MACE-MPA-0 (machine-learned potential) gives the tantalum zirconium niobium nitride Ta3Zr2NbN3 in Cm, no. 8 a mean atomic volume of 14.3 Å^3/atom.
PET-MAD-S 1.6+D3(BJ) (machine-learned potential) gives Rb4B4Se9S3 in P1 a transverse wave speed cT in a polycrystalline solid of 1.530 km s⁻¹ and a Debye temperature (elastic) of 173.7 K.
DFT-PBE predicts that the (010) face of cobalt copper silicide CoCuSi2 in Pmn21, no. 31 (film 15.6 angstroms in thickness) has a density of states N(E) averaged over approximately EF ± 0.2 eV of 0.424 states/eV per atom.
HSE06@PBE predicts that the (010) face of CsRbSiBrI5 in Imm2, no. 44 (film 4.0 angstroms in thickness) has a calculated Eg of 1.85 eV.
DFT (LDA) gives Zr2SnGeO8 in Immm, no. 71 an average distance between Ge and its 6 nearest neighbours of 1.923 Å.
DFT-PBE predicts that VW2NbO8 in Pmmm (remark: doubtful) has a density of states N(E) averaged over approximately EF ± 0.4 eV of 0.532 states/eV per atom.
DFT-r2SCAN predicts that In2PSb in P-4m2, no. 115 (remark: doubtful: it includes the strain energy of another functional's geometry) has a formation energy of -0.26 eV/atom.
DFT (LDA) predicts that Ti3CN2 in Immm, no. 71 has a density of states N(E) averaged over approximately EF ± 0.4 eV of 0.346 states/eV per atom.
DFT-PBEsol gives the (010) face of Fe3Ni intermetallic in Cmmm, no. 65 (film 5.8 angstroms in thickness) an electron work function of 4.94 eV.
PBE+D3(BJ) gives the tantalum tin sulfide TaSnS4 in P2/m, no. 10 a calculated Eg of 0.00 eV.
DFT-PBE predicts that the gallium aluminum antimonide GaAl2Sb3 in P3m1, no. 156 has a calculated largest energy gap near the Fermi level of 0.552 eV and a calculated energy separation between the highest filled and lowest empty states of 0.552 eV.
HSE06@PBE gives the aluminum gallium nitride Al3GaN4 in P63mc, no. 186 a calculated Eg of 4.70 eV. In the lab, Al0.75Ga0.25N (alloy, wurtzite, P63mc) shows a band gap of 5.25 eV (film, 300 K, deep-UV photoluminescence).
DFT-PBE gives the (001) face of hafnium molybdenum silicide HfMoSi in Pnma, no. 62 (film 8.2 angstroms in thickness) a surface formation energy of 2.41 J m-2.
DFT-PBEsol gives Ti_Al^{0} in Ti2CuAl intermetallic in Pmmm, no. 47 (32-atom simulation cell) a density of states N(E) averaged over approximately EF ± 0.4 eV of 0.990 states/eV per atom.
DFT-PBEsol predicts that the (010) face of niobium vanadium oxide NbVO5 in Cm, no. 8 (film 3.7 angstroms in thickness) has an electron affinity χ of 4.61 eV.
DFT-r2SCAN gives a neutral Sc-on-Ga antisite (site 1 of 2) in Sc3InGa2N6 in Cm (24-atom cell) a mean outward relaxation of the nearest neighbours around the defect of 0.035 Å and a maximum host-atom displacement of 0.084 Å.
DFT-PBEsol gives the (11-20) face of cadmium hafnium oxide CdHfO3 in R3c, no. 161 (film 8.3 angstroms in thickness) an ionisation energy of 6.32 eV.
DFT-PBE predicts that the (100) face of Cu2Zn intermetallic in C2/m, no. 12 (film 7.9 angstroms in thickness) has an electron work function of 4.19 eV.
r²SCAN+D4 predicts that the (110) face of LaOBiTe2 in P4/nmm, no. 129 (film 8.5 angstroms in thickness) (remark: doubtful: it includes the strain energy of another functional's geometry) has a surface formation energy of 0.53 J m-2.
PBE+D3(BJ) gives SnPtS2Se2 in C2/m a mean atomic volume of 21.2 Å^3/atom.
DFT-PBEsol gives the (0001) face of yttrium oxide Y2O3 in R-3c, no. 167 (film 5.0 angstroms in thickness) an average nearest-neighbor distance of 2.095 Å, a slab thickness between the outermost nuclei of 3.695 Å and a shortest interatomic contact of 2.056 Å.
HSE06@PBE predicts that the (010) face of lithium gold sulfide Li3AuS2 in Ibam, no. 72 (film 5.6 angstroms in thickness) has a calculated minimum vertical band gap of 3.106 eV.
DFT-PBE gives the (010) surface of MgZn2O3 in Imm2 (9.8 Å film) a calculated minimum vertical band gap of 1.768 eV. In the lab, MgZn2O3 (alloy, P63mc) shows a band gap of 3.99 eV (film, optical transmission).
TPSS gives the tungsten titanium vanadium oxide WTi2VO8 in C222, no. 21 a magnetic moment of 0.21 Bohr magnetons per atom.
HSE06@PBE gives the (110) face of calcium zinc oxide Ca4ZnO5 in I4/m, no. 87 (film 21.1 angstroms in thickness) a calculated Eg of 3.69 eV.
DFT-PBE gives Nb4C4N in Cm a density of states N(E) averaged over approximately EF ± 0.4 eV of 0.316 states/eV per atom and an E_mix (ref. Nb4N5 and Nb4C5, both I4/m) of -11.19 meV atom⁻¹.
DFT-r2SCAN predicts that Fe_Co in fcc Co (1/27 substitution) has a density of states N(E) averaged over approximately EF ± 0.4 eV of 0.722 states/eV per atom, a spin polarization near EF of -63.08 %, a total spin magnetic moment of the cell of 51.07 Bohr magnetons and a max. atomic spin moment ms of 2.939 Bohr magnetons.
vdW-DF predicts that Si_Ga in strontium gallium aluminum arsenide SrGaAl2As in P3m1, no. 156 (1/6 substitution) has a density of states N(E) averaged over approximately EF ± 0.4 eV of 0.233 states/eV per atom.
DFT-PBEsol predicts that v_Mg^{0} (site 2 of 2) in Mg6LuSc intermetallic in P-6m2, no. 187 (vs. pure elements, 24 atoms/cell) has an E_f of 1.47 eV.
PBE0@PBE gives the niobium nitride Nb3N5 in Cmcm, no. 63 a calculated Eg of 2.62 eV.
MEAM (force field) predicts that the (111) face of L12 Ni3Fe in Pm-3m, no. 221 (film 4.0 angstroms in thickness) has a surface formation energy of 1.92 J m-2.
DFT-r2SCAN gives rock-salt NaCl in Fm-3m, no. 225 a lattice parameter a of 5.586 Å, a ρ of 2.227 g/cm^3, an average nearest-neighbor distance of 2.793 Å and a shortest interatomic contact of 2.793 Å. In experiments on NaCl (Fm-3m), a = 5.638 Å (rock salt) and the density is 2.17 g/cm³ (halite, 298 K).